Simulation summary

In the lab, ZrSiTe (P4/nmm) shows a density of 6.309 g/cm³ (tetragonal, X-ray density from lattice parameters).
Q: What does DFT-r2SCAN give for ZrSiTe in P4/nmm?
A: The density is 5.87 g/cm³, the energy above competing phases is -37 meV/atom, the cohesive energy is 5.11 eV/atom and the states at Fermi level is 0.23 per eV per atom.

Q: What does DFT-HSE06 give for Ca₂YH₂F₅ in Imm2?
A: The calculated least direct gap is 3.75 eV.

Q: What does r2SCAN+rVV10 give for the barium cadmium antimonide BaCdSb₂ in I4/mmm?
A: The share of sunlight that a flat surface absorbs is 55 %, the plasmonic quality −ε1/ε2 at 555 nm is 0.00, the reflectance at 555 nm is 28 %, the transmittance of daylight through a film 10 nm thick is 46 % and the contrast of the reflectance between polarisations at 555 nm is 13 points.

Q: What does DFT-r2SCAN give for the sodium silver chloride NaAg₂Cl₃ in I4/mmm?
A: The density is 4.44 g/cm³, the energy above competing phases is 1 meV/atom and the cohesive energy is 2.91 eV/atom.

Q: What does r2SCAN+rVV10 give for Li₂PbBi₂ intermetallic in I4mm?
A: The density is 8.66 g/cm³, the cohesive energy is 2.54 eV/atom and the states at Fermi level is 0.34 per eV per atom.

Q: What does DFT-r2SCAN give for the strontium titanium oxide Sr₂Ti₂O₅ in P4₂/mmc (wavelength: 633, thickness: 10)?
A: The least plasma energy over polarisations is 2.08 eV, the ratio of the second-greatest to the greatest of the three principal plasma energies is 1, the width of the clear window above the lowest plasmon is 2.16 eV, the reflectance at 633 nm is 7 %, the plasmonic quality −ε1/ε2 at 633 nm is 0.00 and the lightness L* is 29.

Q: What does the Bethe-Salpeter equation (on r2SCAN's bands) give for P₄O₉ in Pm (gap: G0W0)?
A: The binding energy of the lowest singlet exciton by the Bethe-Salpeter equation is 1.696 eV, the height of the first bright exciton above the lowest singlet is 478 meV, the separation of the lowest singlet from the first that isn't dark is 0.000 meV, the total oscillator strength of the first bright exciton is 1.92 per nm³, the best-polarised oscillator strength of the first bright exciton is 5.8 per nm³ and the height of the lowest singlet exciton above the lowest triplet is 1607.9 meV.

Q: What does r2SCAN+rVV10 give for LiSrP in P4/nmm?
A: The volume is 21.5 Å³/atom.

Task: estimate the DFT-r2SCAN result for Li₂Cd₃SiAs₄ in I4̄2m.
Answer: volume 22.2 Å³/atom

Q: What does DFT-r2SCAN give for Hf₂SnC MAX phase?
A: The highest zone-centre line's slope with pressure is 4.58 cm⁻¹ per GPa, the highest zone-centre line's Grüneisen parameter is 1.15, the highest Raman-active line's slope with pressure is 1.62 cm⁻¹ per GPa, the least Grüneisen parameter of a zone-centre line above 50 cm⁻¹ is 0.80, the bulk modulus under hydrostatic pressure is 147 GPa and the highest vibration at Γ, without the longitudinal shift is 583 cm⁻¹.

Q: What does r2SCAN+rVV10 give for the thorium phosphide ThP₂ in Pnma?
A: The formation energy is -1.25 eV/atom.

Q: What does r2SCAN+rVV10, from the optical spectrum give for TlIBr in I-4m2?
A: The plasma energy of the free electrons is 4.05 eV.

Q: What does DFT-r2SCAN give for the barium yttrium bismuth telluride BaY₂Bi₄Te₂ in P4mm?
A: The width of the hyperbolic range of photon energy is 1.41 eV, the chroma C* is 9, the lightness L* is 73, the redness a* is 5, the yellowness b* is 8 and the least plasma energy over polarisations is 1.14 eV.

Q: What does r2SCAN+rVV10 give for the lithium magnesium indium chloride Li₆Mg₅In₄Cl₂₀ in C2/m (NM calculation)?
A: The density is 2.91 g/cm³ and the cohesive energy is 3.48 eV/atom.

Task: estimate the DFT-r2SCAN result for the scandium selenide Sc₄Se₅ in I4/m.
Answer: volume 22.1 Å³/atom

Task: estimate the DFT-r2SCAN result for Zn₃SeS₂ in Imm2.
Answer: electron effective mass 0.18 m_e

Task: estimate the DFT-PBE result for the zirconium titanium silicide Zr₂TiSi in I4̄.
Answer: formation energy -0.47 eV/atom

Task: estimate the r2SCAN+rVV10 result for the lithium platinum fluoride Li₃Pt₂F in R3̄m.
Answer: spin polarisation of the current, negative for the minority spin 0.0 %, root-mean-square Fermi velocity 9.52 10⁵ m/s, lowest plasma frequency of any direction 0.76 eV, resistivity times mean free path 12.8 10⁻¹⁶ Ω m², resistivity times mean free path, along the best axis 8.6 10⁻¹⁶ Ω m² and resistivity times mean free path, along the worst axis 509.5 10⁻¹⁶ Ω m²

Q: What does DFT-r2SCAN give for LiLuTl₂ intermetallic in P4/mmm?
A: The density is 10.46 g/cm³, the energy above competing phases is -29 meV/atom, the cohesive energy is 2.85 eV/atom and the states at Fermi level is 0.33 per eV per atom.

When BiSCl (Pnma) is measured, the band gap is 1.89 eV (experimental value quoted from Springer Materials).
Q: What does DFT-HSE06 give for demicheleite-(Cl) (BiSCl) in Pnma?
A: The calculated band gap is 2.52 eV.

Q: What does r2SCAN+rVV10 give for the zirconium sulfide Zr₂S in P3̄m1?
A: The width of the hyperbolic range of photon energy is 0.00 eV, the chroma C* is 4, the lightness L* is 76, the redness a* is -4, the yellowness b* is 1 and the least plasma energy over polarisations is 2.61 eV.

Task: estimate the DFT-r2SCAN result for LaNiRh2B2 in Cmmm.
Answer: formation energy -0.62 eV/atom

Task: estimate the DFT-r2SCAN result for Zr₄V₃O₉(PO₄)₃(P₂O₇) in P1̄.
Answer: volume 15.2 Å³/atom

Task: estimate the DFT-PBEsol result for LiGaAl intermetallic in Cmmm (wavelength: 250, thickness: 10).
Answer: yellowness b* -1, chroma C* 2, share of sunlight that a flat surface absorbs 21 %, transmittance of daylight through a film 10 nm thick 13 %, width of the hyperbolic range of photon energy 0.00 eV and contrast of the reflectance between polarisations at 250 nm 8 points